First-principles data

With DFT-PBEsol, we obtain for RbNaZnTe2 [C2/c] a calculated direct band gap of 1.764 eV. Calculations on C4H6 [C2/m] (-0.75% biaxial strain parallel to (001)) with HSE06+D3(BJ) yield a calculated direct band gap of 6.271 eV. With DFT-r2SCAN, we obtain for Ga2TeSe4 [I4/m] (uniaxially strained by +1% along [001]) a calculated direct band gap of 2.099 eV. Calculations on Ba2UP2O10 [C2/m] (+0.75% biaxial strain parallel to (100)) with DFT-HSE06 yield a calculated direct band gap of 4.373 eV, an E_strain of 0.423 meV/atom and an average of the two in-plane principal stresses (tension taken as positive) of 0.596 GPa. Calculations on AgCd2GaS4 [Pmn21] (-3% biaxial strain in the (001) plane) with DD-RSH-CAM yield a calculated direct band gap of 2.538 eV. As measured, unstrained AgCd2GaS4 (Pmn21) has a band gap of 2.15 eV (300 K). With DFT-PBEsol, we obtain for K2SiBr6 [I4/m] a calculated direct band gap of 1.696 eV. With B3PW91, we obtain for Ca4H6BrCl [C2/m] (+1.5% uniaxial strain along [010]) a calculated direct band gap of 3.186 eV. Calculations on Ge3Sn2SeTe4 [Imm2] (+2% biaxial strain in the (001) plane) with DFT-r2SCAN yield a calculated direct band gap of 0.183 eV. Calculations on C2H6Cl2SSe [P21] with mBEEF yield a calculated direct band gap of 3.279 eV. With r2SCAN0, we obtain for In2Al4AsPSb4 [Cm] (under +3.38% shear between [001] and [010]) a calculated direct band gap of 1.013 eV. Calculations on Sr4SeTe3 [Cmmm] (uniaxially strained by -2.4% along [100]) with DSH yield a calculated direct band gap of 2.872 eV. With r2SCANh, we obtain for Zn4SiGe3O12 [Cm] (+3% biaxial strain in the (010) plane) a calculated direct band gap of 4.433 eV. With HSE06+D3, we obtain for C2Br6Zn [P21/c] (pressure: 2 GPa) a calculated direct band gap of 3.651 eV. Calculations on Al7P4As3 [R3m] with vdW-DF-C09 yield a calculated direct band gap of 2.052 eV. With PBE0, we obtain for HfZrSnS6 [R-3] (in the HfTiSnS6 lattice) a calculated direct band gap of 2.660 eV. With DFT-PBEsol, we obtain for CsVN2 [Fd-3m] (uniaxial [110] strain of +1%, laterally clamped) a calculated direct band gap of 0.552 eV. With HLE17, we obtain for CuAlO2 (cuprous aluminate) [C2] a calculated direct band gap of 1.335 eV. Calculations on C6H6N4O2 [P-1] with HSE06+D3(BJ) yield a calculated direct band gap of 3.991 eV. Calculations on SiP2O6F2 [P-3] (-1.5% biaxial strain parallel to (0001)) with PBE0 yield a calculated direct band gap of 9.568 eV. Calculations on CS2 (carbon disulphide) [Cmce] (pressure: 1.5 GPa) with DFT (LDA) yield a calculated direct band gap of 2.034 eV. Calculations on Ag2Zn2AlGaSe6 [P1] with DD-RSH-CAM+SOC yield a calculated direct band gap of 1.756 eV. With DD-RSH-CAM, we obtain for C16H4F6P2Te2 [P-1] a calculated direct band gap of 2.470 eV. Calculations on LaAlP2O6 [R-3m] with DFT-HSE06 yield a calculated direct band gap of 4.351 eV and an orientationally averaged effective hole mass (harmonic average) of 1.644 m_0. Calculations on BaYSe2F [P4/mmm] with DFT (LDA) yield a calculated direct band gap of 1.594 eV. Calculations on LaAgW2O8 (silver lanthanum tungstate) [I-4] (uniaxial [110] strain of +1.5%, laterally clamped) with DFT-HSE06 yield a calculated direct band gap of 4.789 eV, an E_strain of 0.911 meV/atom and a uniaxial normal stress (compression negative) of 1.703 GPa. Calculations on Ga2TeS [R3m] (uniaxially strained by -1% along [1-100]) with rMGGAC yield a calculated direct band gap of 1.780 eV. With DFT-HSE06, we obtain for an ultrathin sheet of B2NP (in the B2NAs lattice) a calculated direct band gap of 2.713 eV. With r2SCAN0, we obtain for CsGeO6Cl [P312] (uniaxial [11-20] strain of +1.6%, laterally clamped) a calculated direct band gap of 5.306 eV. With HSE06+D3(BJ), we obtain for C3H3N3S3 [P-1] (pressure: 1 GPa) a calculated direct band gap of 3.067 eV. With evGW0@r2SCAN, we obtain for W2MoSe6 [P-6m2] a calculated direct band gap of 2.051 eV. With evGW@r2SCAN, we obtain for RbLiMoO4 [P63] a calculated direct band gap of 7.676 eV. With DFT-r2SCAN, we obtain for Fe2P2N3Br3 [P1] a calculated direct band gap of 0.692 eV.